Formula, Symmetry, Case, Method, Remark, Cell volume per atom [Å³/atom], experimental value
Ni3CoSi8, Pmmm, +1.2% uniaxial deformation along [001], MACE-MPA-0 (machine-learned potential), -, 13.3, -
InGa5As3Sb3, Cm, -, PBE+D3, -, 27.7, -
Sn3Th5, P63/mcm, -, r2SCAN meta-GGA, -, 31.3, volume 30.53 Å³/atom (diffraction)
GeBi2SeTe3, Imm2, -, DFT (PBEsol), -, 31.8, -
ordered Ge0.75Si0.25, P-4m2, -, DFT (PBEsol), -, 22.0, -
Al2CoRu, P4/mmm, -2.4% isotropic strain within the (001) plane, SevenNet-l3i5 (machine-learned potential), -, 12.4, -
YHf2Zr, P-6m2, at 1.5 GPa, PET-MAD-S 1.6 (machine-learned potential), -, 24.1, -
Co3Ag3Sn2, P4mm, at 10 GPa, DFT (PBEsol), doubtful, 14.2, -
rock-salt ScS, Fm-3m, +1% biaxial strain in the (001) plane, DFT (PBEsol), -, 17.4, unstrained ScS (Fm-3m): volume 17.23 Å³/atom (diffraction)
Nb5TaC6, P-6, -, MACE-MPA-0 (machine-learned potential), -, 12.4, -
AlCu3Ag4, Pmm2, +2% isotropic strain within the (100) plane, r2SCAN meta-GGA, -, 15.2, -
AlGaTlSb3, Imm2, -, PW91, -, 33.3, -
Rh2Ca, Fd-3m, under 5 GPa pressure, DFT (PBE), -, 17.4, -
delta′-Ti2N, I41/amd, at 5 GPa, CHGNet 0.3.0 (machine-learned potential), -, 12.1, Ti2N (I41/amd) at ambient pressure: volume 12.58 Å³/atom (diffraction)
WO3, Pm-3m, -2% biaxial strain in the (110) plane, DFT-LDA, -, 13.0, unstrained WO3 (P21/c): volume 13.24 Å³/atom (diffraction)
Ru2Sc3, P63/m, -, DFT (PBE), -, 19.9, -
IrPtCoRu, P4mm, -, SevenNet-0 (machine-learned potential), -, 14.2, -
body-centered cubic Ti, -, -, DFT (PBEsol), -, 16.5, "volume 17.68 Å³/atom (298 K, diffraction)"
ZrZn4P2As2, P4/mmm, -1% isotropic strain within the (001) plane, DFT (PBEsol), -, 18.9, -
Pb3CdS4, R-3m, +3% biaxial strain in the (0001) plane, DFT (PBE), -, 26.1, -
fluorite ZrO2, -, -, WC, -, 10.9, volume 11.34 Å³/atom (diffraction)
MoTiCN, R3m, -, DFT (PBE), -, 10.1, -
HfTiMo2, P2/m, -, DFT (PBE), -, 17.2, -
TaSnS8, P422, -, DFT (PBE), -, 22.4, -